DFT results

r2SCAN meta-GGA run on monoclinic Sc3IrO7 (space group Pm) finished: incompressibility = 171 GPa
r2SCAN meta-GGA run on tetragonal TiV3 (space group P4/nmm) finished: incompressibility = 123 GPa
r2SCAN+rVV10 run on monoclinic Ag2InGaTe2Se2 (space group C2) finished: incompressibility = 50 GPa
DFT (PBEsol) run on rock salt lanthanum monotelluride (space group Fm-3m) finished: incompressibility = 62 GPa; vs measured: bulk modulus = 60.6 GPa
r2SCAN meta-GGA run on orthorhombic W3B (space group Cmcm) finished: incompressibility = 333 GPa
r2SCAN meta-GGA run on hexagonal zirconium mononitride (space group P63/mmc) finished: incompressibility = 258 GPa; vs measured: ZrN (Fm-3m): bulk modulus = 216 GPa (single crystal, from measured single-crystal elastic constants)
r2SCAN+rVV10 run on hexagonal CaC12 (space group P6/mmm) finished: incompressibility = 153 GPa
r2SCAN meta-GGA run on Ni7Cu2 (space group P-3m1) finished: incompressibility = 205 GPa